DFT results

Experimentally, SnAgSc (P-62m) has a volume of 20.94 Å³/atom (293 K, diffraction). When SnAgSc (space group P6̄m2) is calculated with SevenNet-0 (machine-learned potential), the volume is 21.6 Å³/atom.

We ran MACE-MPA-0 (machine-learned potential) on Rh₄IrCo₅La₂ (space group C2/m) and found that its transverse speed of sound in a polycrystal is 2.271 km/s and its elastic Debye temperature is 299.3 K.